Q: What does PW91 give for LiFeN [P63mc]?
A: The calculated E_g^dir is 0.542 eV.

Q: What does LAK give for trigonal Mo2O9W [P-3m1] (remark: doubtful: it includes the strain energy of another functional's geometry)?
A: The ΔE_f is -2.16 eV/atom.

Task: estimate the PET-MAD-S 1.6 (machine-learned potential) result for cubic Sc3Th [Pm-3m].
Answer: polycrystalline transverse sound velocity 1.901 km s⁻¹ and Debye temperature from elastic constants 212.5 K

Task: estimate the PBE+D3(BJ) result for InGaSe2 [C2/m].
Answer: conduction-band effective mass 0.19 m_0

Task: estimate the BLYP result for the (010) surface of PtNiCu2 [Cm] (5.3 Å film).
Answer: E_vac − E_F 4.15 eV

Task: estimate the PBE result for the (110) surface of zircon-type LuPO4 [I41/amd] (9.6 Å film).
Answer: ionization potential 7.48 eV

Task: estimate the PBE result for hexagonal AgAu2Pd [P-6m2].
Answer: volume per atom 17.2 A^3/atom

Task: estimate the PBE result for a neutral Ir-on-Al antisite in IrPtAl2 [P4/mmm] (32-atom cell).
Answer: mean outward displacement of first-shell atoms from the defect site 0.007 Å and maximum change in position of a host atom 0.182 Å

Q: What does MS2 give for Ga_{Al}^{0} in trigonal ordered CuAl0.5Ga0.5O2 [P-3m1] (32-site supercell, all Δμ = 0 relative to the elemental phases) (remark: doubtful: it includes the strain energy of another functional's geometry)?
A: The defect formation enthalpy ΔH_f is 2.98 eV.

When bulk SiO2 (P42/mnm) is measured, the optical gap is 8.75 eV (single crystal, 290 K, optical absorption threshold).
Q: What does HSE06@PBE give for the (110) surface plane of orthorhombic tridymite (silicon(IV) oxide) [C222_1] (thickness t = 13.2 Å)?
A: The calculated E_g^dir is 3.499 eV.

As measured, Bi (R-3m) has a work function of 4.4 eV (average over several experimental determinations).
Task: estimate the PBEsol result for α-elemental bismuth (10-11) (thickness t = 14.8 Å).
Answer: E_vac − E_F 4.24 eV

Q: What does revPBE give for monoclinic HfSi8Ti2V [Cm] (remark: doubtful: it includes the strain energy of another functional's geometry)?
A: The ΔE_f is -0.43 eV/atom.

Task: estimate the PBE+D3(BJ) result for a free-standing 2D crystal of BiSbSe2Te (remark: doubtful: it includes the strain energy of another functional's geometry).
Answer: mixing enthalpy ΔH_mix with respect to BiSbTe3 and BiSbSe3 in the same 2D structure 17.59 meV/atom

Experiment gives Sb2S1.5Se1.5 (alloy, Pnma) a band gap of 1.33 eV (nanostructure, optical absorption).
Task: estimate the PBE+D3(BJ) result for a free-standing 2D crystal of monoclinic ordered Sb2S1.5Se1.5 [Pm] (1-layer slab).
Answer: calculated E_g^dir 1.199 eV

Task: estimate the RPBE result for B3 aluminum monophosphide.
Answer: volume per atom 21.3 A^3/atom

Experimentally, SnO (P4/nmm) has an ionisation energy of 4.65 eV (film, p-type, measured in air, photoelectron spectroscopy in air).
Q: What does PBE+D3(BJ) give for a free-standing 2D crystal of alpha-tin(II) oxide [P4/nmm] (3-layer)?
A: The ionization potential is 4.28 eV.